First-principles data

## PtRh in P-6m2
HISS results
cell volume per atom: 14.4 Å³ per atom

## BaCu2Ni in R3m
PET-OMat-S (machine-learned potential) results
enthalpy of formation: -0.02 eV per atom

## diboron triselenide in Cmc21
r²SCANh results
theoretical direct band gap: 2.715 eV

## ScSbO4 in Cmmm, +1.6% uniaxial strain along [010]
LMBJ results
theoretical band gap: 3.45 eV

## Cs2NaInBr2Cl4 in I4/mmm
GGA-PBEsol results
enthalpy of formation: -1.66 eV per atom

## In3GaBi4S4 in P1
r²SCAN+D3(BJ) results
enthalpy of formation: -0.47 eV per atom

## PtAg2Cu3 in P2/m
BLYP results
enthalpy of formation: 0.00 eV per atom

## K4Na3AgO4 in I-42m
GGA-PBEsol results
bulk modulus B_0: 43 GPa

## CaLa2ZrO6 in R3
HSE results
theoretical band gap: 6.02 eV

## seleninyl difluoride in P21/m, P = 4 GPa
HSE06+D3 results
cell volume per atom: 13.7 Å³ per atom
experiment: SeOF2 (Pca21) at ambient pressure: volume 16.44 Å³/atom (diffraction)

## ordered In0.25Al0.75Bi in Cm
optB86b-vdW results
remark: doubtful: it includes the strain energy of another functional's geometry
enthalpy of formation: 0.07 eV per atom

## WTaNbRu3 in P4mm
MACE-MPA-0 (machine-learned potential) results
G_VRH: 71.80 GPa
polycrystalline Young's modulus (Hill): 192.8 GPa
C11: 339.9 GPa
C12: 81.94 GPa
C13: 169.6 GPa
C33: 335.8 GPa